We ran optB86b-vdW+U+SOC on matlockite-type ClGdO (+3% strain applied along the [001] axis) and found that its net magnetization is 2.32 μB per atom. We ran r²SCAN+rVV10 on Cd2NiC10N4O8H14Cl4 in P-1 and found that its net magnetization is 0.05 μB per atom. When rutile O2V (+1.5% strain applied along the [110] axis) is calculated with r²SCAN, the net magnetization is 0.33 μB per atom. When FePd4Pt4 in C2/m, #12 is calculated with HSE06, the net magnetization is 0.75 μB per atom. When CoPt in P-3m1, #164 is calculated with PBEsol+SOC, the net magnetization is 1.04 μB per atom. As measured, CoPt (P4/mmm) has a saturation moment per atom of 1.2 μB (magnetization). When GaS4V2 in I41/amd, #141 (+2% [110] uniaxial strain, lateral dimensions fixed) is calculated with HSE06, the net magnetization is 0.00 μB per atom. When CrHf2N5Zr2 in Immm, #71 (ferromagnetic) is calculated with HISS, the net magnetization is 0.32 μB per atom. We ran PBEsol+SOC on CsSe2Sm in R-3m, #166 and found that its net magnetization is 1.24 μB per atom. We ran r²SCAN on Mn3Si in Pm-3m, #221 (in the Mn3Ge lattice) and found that its net magnetization is 2.34 μB per atom. We ran MS-PBEl on CoNi4Pd3 in P4/mmm, #123 and found that its net magnetization is 0.77 μB per atom. We ran HSE12s on Fe4Co4SiGe3 in Cm (remark: doubtful: the cells may be in different spin or electronic states, so their differences needn't come from the stated change) and found that its net magnetization is 1.48 μB per atom. When Cr3Fe in Cmcm is calculated with r²SCAN, the net magnetization is 0.55 μB per atom. We ran r²SCAN on CrRb3Se4 in I-43m, #217 and found that its net magnetization is 0.12 μB per atom. When Co2PdNi3 in P2/m is calculated with BLYP+SOC, the net magnetization is 0.92 μB per atom. We ran LDA on Al2IrMn2PtRu2 in P-4m2, #115 and found that its net magnetization is 0.88 μB per atom. When Co7Cu2Y3 in R-3m, #166 is calculated with HSE06, the net magnetization is 0.97 μB per atom. We ran r²SCAN on GdSn3 in P4/mmm, #123 (-1.5% [110] uniaxial strain, lateral dimensions fixed) and found that its net magnetization is 0.00 μB per atom. When L10 NiPd in P4/mmm is calculated with r²SCAN, the net magnetization is 0.59 μB per atom. We ran LDA on Cu4Ti3 in I4/mmm, #139 (-2.4% (001) biaxial strain) and found that its net magnetization is 0.02 μB per atom. We ran LDA+U on La2NiO6Pt in C2/m, #12 (120° spiral magnetic order) and found that its net magnetization is 0.00 μB per atom. We ran HISS on CdCo6Li2Si3 in Cmmm, #65 (in the Co6Zn2CdSi3 lattice) and found that its net magnetization is 0.55 μB per atom. We ran r²SCAN on CoPd5 in R32 and found that its net magnetization is 0.62 μB per atom. When InNi8 in I4/mmm, #139 (magnetic moments reversed on every other (001) plane) is calculated with r²SCAN, the net magnetization is 0.00 μB per atom. We ran PBEsol on F4ORe in C2/c, #15 and found that its net magnetization is 0.17 μB per atom. When Fe2MgMnN in P4/mmm, #123 (+2% (001) biaxial strain, out-of-plane dimension fixed) is calculated with PBEsol, the net magnetization is 0.86 μB per atom. We ran vdW-DF on pyrochlore Lu2O7V2 in Fd-3m, #227 (magnetic moments reversed on every other (001) plane) and found that its net magnetization is 0.00 μB per atom. Measurements on Lu2O7V2 (pyrochlore, Fd-3m) find a saturation moment per atom of 0.169 μB (4.2 K). We ran PBEsol+SOC on AsU in Pm-3m, #221 and found that its net magnetization is 1.17 μB per atom. When Al10TiW in P312, #149 (+0.5% (0001) biaxial strain) is calculated with rVV10 (remark: doubtful), the net magnetization is 0.01 μB per atom. We ran sX-LDA on O in P42/mnm, #136 (at p = 4 GPa) and found that its net magnetization is 1.00 μB per atom. We ran r²SCAN on SrMgCoGa2 in P4/mmm (spins alternating (110) planes) and found that its net magnetization is 0.00 μB per atom. When CoCu2O2S2Sr2 in I4/mmm, #139 is calculated with r²SCAN (remark: doubtful: the cells may be in different spin or electronic states, so their differences needn't come from the stated change), the net magnetization is 0.25 μB per atom. We ran r²SCAN on Co12W in Im-3, #204 and found that its net magnetization is 1.51 μB per atom.